{"compound": "Al2NBr", "space_group": "R3m", "system": "at 1 GPa", "method": "DFT (PBEsol)", "unit-cell edge length a [Å]": 3.190, "lattice parameter c [Å]": 24.30, "crystal density [g/cc]": 3.441, "average distance from each atom to its closest neighbor [Å]": 2.226, "mean first-shell distance ⟨R⟩ for the Al site [Å]": 2.901}
{"compound": "InGaAl2P4", "space_group": "R3m", "system": "+1.5% uniaxial strain along [0001]", "method": "DFT (PBEsol)", "unit-cell edge length a [Å]": 3.919, "lattice parameter c [Å]": 78.37, "crystal density [g/cc]": 3.464, "average distance from each atom to its closest neighbor [Å]": 2.394, "shortest Al–X distance (X in the first shell) [Å]": 2.371, "longest Al–X distance (X = first-shell neighbor) [Å]": 2.394}
{"compound": "ordered Ga₀.₅In₁.₅O₃", "space_group": "Pm, #6", "method": "DFT (PBEsol)", "unit-cell edge length a [Å]": 5.913, "b-axis length [Å]": 3.401, "lattice parameter c [Å]": 6.511, "crystal density [g/cc]": 6.787, "average distance from each atom to its closest neighbor [Å]": 2.032, "conventional unit cell angle β [deg]": 107.6}
{"compound": "niobium tetratelluride", "space_group": "P4/mcc, #124", "lab value": "a = 6.494 Å (powder X-ray diffraction)", "method": "DFT (PBE)", "unit-cell edge length a [Å]": 6.614, "lattice parameter c [Å]": 6.937, "crystal density [g/cc]": 6.603, "average distance from each atom to its closest neighbor [Å]": 2.903}
{"compound": "Ti₃NbO₈", "space_group": "C2/m, #12", "system": "-2.4% biaxial strain in the (100) plane", "method": "r2SCAN meta-GGA", "unit-cell edge length a [Å]": 9.599, "b-axis length [Å]": 5.828, "lattice parameter c [Å]": 4.552, "crystal density [g/cc]": 4.753, "average distance from each atom to its closest neighbor [Å]": 1.959, "shortest Nb–X distance (X in the first shell) [Å]": 1.981}
{"compound": "Ce2ZrO6", "space_group": "Immm", "method": "DFT (PBE)", "unit-cell edge length a [Å]": 3.799, "b-axis length [Å]": 5.350, "lattice parameter c [Å]": 11.30, "crystal density [g/cc]": 6.757, "average distance from each atom to its closest neighbor [Å]": 2.263, "shortest Ce–X distance (X in the first shell) [Å]": 2.336}
{"compound": "Ta5NbSb2", "space_group": "P-4m2", "system": "-2% biaxial strain in the (001) plane", "method": "r2SCAN meta-GGA", "unit-cell edge length a [Å]": 5.175, "lattice parameter c [Å]": 5.331, "crystal density [g/cc]": 14.44, "average distance from each atom to its closest neighbor [Å]": 2.679, "shortest Sb–X distance (X in the first shell) [Å]": 2.895, "longest Sb–X distance (X = first-shell neighbor) [Å]": 2.962}
{"compound": "Mn₂SeSO₈", "space_group": "Amm2, #38", "system": "+2% biaxial strain in the (001) plane", "method": "r2SCAN meta-GGA", "unit-cell edge length a [Å]": 6.919, "b-axis length [Å]": 5.552, "lattice parameter c [Å]": 8.027, "crystal density [g/cc]": 3.757, "average distance from each atom to its closest neighbor [Å]": 1.649, "shortest Se–X distance (X in the first shell) [Å]": 1.640}
{"compound": "NiPdSi₂", "space_group": "Pmc2₁, #26", "method": "DFT (PBEsol)", "unit-cell edge length a [Å]": 3.370, "b-axis length [Å]": 5.846, "lattice parameter c [Å]": 5.349, "crystal density [g/cc]": 6.974, "average distance from each atom to its closest neighbor [Å]": 2.326, "shortest Ni–X distance (X in the first shell) [Å]": 2.303}
{"compound": "Eu2SrAlP3", "space_group": "Cmce", "method": "PBE+U", "unit-cell edge length a [Å]": 18.62, "b-axis length [Å]": 6.420, "lattice parameter c [Å]": 12.35}
{"compound": "NbTiZrN₃", "space_group": "Imm2, #44", "system": "-1.6% biaxial strain in the (001) plane", "method": "DFT (PBEsol)", "unit-cell edge length a [Å]": 3.041, "b-axis length [Å]": 4.324, "lattice parameter c [Å]": 9.455, "crystal density [g/cc]": 7.320, "average distance from each atom to its closest neighbor [Å]": 2.140, "shortest Ti–X distance (X in the first shell) [Å]": 2.094}
{"compound": "Zn₂AuMn₃", "space_group": "P-3m1, #164", "method": "DFT (PBEsol)", "unit-cell edge length a [Å]": 4.303, "lattice parameter c [Å]": 5.290, "crystal density [g/cc]": 9.641, "average distance from each atom to its closest neighbor [Å]": 2.593}
{"compound": "ordered Cd₀.₅Hg₀.₅Se", "space_group": "P3m1, #156", "method": "r2SCAN meta-GGA", "unit-cell edge length a [Å]": 4.363, "lattice parameter c [Å]": 7.116, "crystal density [g/cc]": 6.667, "average distance from each atom to its closest neighbor [Å]": 2.667, "shortest Se–X distance (X in the first shell) [Å]": 2.659, "longest Se–X distance (X = first-shell neighbor) [Å]": 2.685}
{"compound": "cubic CsPbBr3", "space_group": "Pm-3m", "lab value": "a = 5.874 Å (cubic perovskite); CsPbBr3 (orthorhombic, Pnma): density = 4.87 g/cm³ (300 K)", "method": "DFT (PBEsol)", "unit-cell edge length a [Å]": 5.879, "crystal density [g/cc]": 4.739, "average distance from each atom to its closest neighbor [Å]": 3.183, "shortest Pb–X distance (X in the first shell) [Å]": 2.939, "longest Pb–X distance (X = first-shell neighbor) [Å]": 2.939}
{"compound": "niobium phosphide", "space_group": "I4₁md, #109", "system": "+1% biaxial strain in the (001) plane", "lab value": "unstrained NbP (non-centrosymmetric tetragonal, I41md): a = 3.335, c = 11.379 Å (300 K, powder XRD); unstrained NbP (tetragonal, I41md): density = 6.5 g/cm³ (298 K)", "method": "DFT (PBEsol)", "unit-cell edge length a [Å]": 3.352, "lattice parameter c [Å]": 11.19, "crystal density [g/cc]": 6.544, "average distance from each atom to its closest neighbor [Å]": 2.524, "shortest Nb–X distance (X in the first shell) [Å]": 2.524, "longest Nb–X distance (X = first-shell neighbor) [Å]": 2.539}
{"compound": "ordered Ge₀.₈₇₅Si₀.₁₂₅C", "space_group": "P3m1, #156", "method": "rev-vdW-DF2", "unit-cell edge length a [Å]": 2.992, "lattice parameter c [Å]": 26.69, "crystal density [g/cc]": 5.077, "average distance from each atom to its closest neighbor [Å]": 1.892}
{"compound": "SnGe₂Si₃N₈", "space_group": "Pm, #6", "method": "DFT (PBE)", "unit-cell edge length a [Å]": 7.926, "b-axis length [Å]": 3.068, "lattice parameter c [Å]": 8.069, "crystal density [g/cc]": 4.468, "average distance from each atom to its closest neighbor [Å]": 1.787, "conventional unit cell angle β [deg]": 119.3}
{"compound": "SnTiS₃Se", "space_group": "P3m1, #156", "method": "PBE+D3(BJ)", "unit-cell edge length a [Å]": 3.554, "lattice parameter c [Å]": 11.53, "crystal density [g/cc]": 4.498, "average distance from each atom to its closest neighbor [Å]": 2.516, "shortest Se–X distance (X in the first shell) [Å]": 2.591, "longest Se–X distance (X = first-shell neighbor) [Å]": 2.591}
{"compound": "RbBaMnO3", "space_group": "Cmce", "method": "PBE+U", "unit-cell edge length a [Å]": 6.019, "b-axis length [Å]": 11.67, "lattice parameter c [Å]": 13.13}
{"compound": "ordered W₀.₂₅Mo₀.₇₅N", "space_group": "P3m1, #156", "system": "+1.6% biaxial strain in the (0001) plane", "method": "DFT-LDA", "unit-cell edge length a [Å]": 2.863, "lattice parameter c [Å]": 22.34, "crystal density [g/cc]": 11.05, "average distance from each atom to its closest neighbor [Å]": 2.145, "shortest W–X distance (X in the first shell) [Å]": 2.121, "longest W–X distance (X = first-shell neighbor) [Å]": 2.189}
{"compound": "RuZrSr₂O₆", "space_group": "I4/m, #87", "system": "+1% uniaxial strain along [001]", "method": "DFT (PBE)", "unit-cell edge length a [Å]": 5.689, "lattice parameter c [Å]": 8.248, "crystal density [g/cc]": 5.766, "average distance from each atom to its closest neighbor [Å]": 2.142, "shortest Sr–X distance (X in the first shell) [Å]": 2.657, "longest Sr–X distance (X = first-shell neighbor) [Å]": 3.125}
{"compound": "AlInO₃", "space_group": "R3c, #161", "system": "-1% uniaxial strain along [1-100]", "method": "DFT (PBEsol)", "unit-cell edge length a [Å]": 5.119, "lattice parameter c [Å]": 13.41, "crystal density [g/cc]": 6.172, "average distance from each atom to its closest neighbor [Å]": 1.933, "shortest Al–X distance (X in the first shell) [Å]": 1.889, "longest Al–X distance (X = first-shell neighbor) [Å]": 1.996}
{"compound": "AlB₅N₆", "space_group": "R32, #155", "method": "PBE+D3(BJ)", "unit-cell edge length a [Å]": 4.527, "lattice parameter c [Å]": 19.29, "crystal density [g/cc]": 2.402, "average distance from each atom to its closest neighbor [Å]": 1.487, "shortest B–X distance (X in the first shell) [Å]": 1.412, "longest B–X distance (X = first-shell neighbor) [Å]": 1.509}
{"compound": "ordered GaP₀.₂As₀.₈", "space_group": "R3m, #160", "system": "-1% biaxial strain in the (0001) plane", "method": "DFT (PBE)", "unit-cell edge length a [Å]": 3.989, "lattice parameter c [Å]": 49.56, "crystal density [g/cc]": 4.954, "average distance from each atom to its closest neighbor [Å]": 2.441, "shortest P–X distance (X in the first shell) [Å]": 2.388, "longest P–X distance (X = first-shell neighbor) [Å]": 2.424}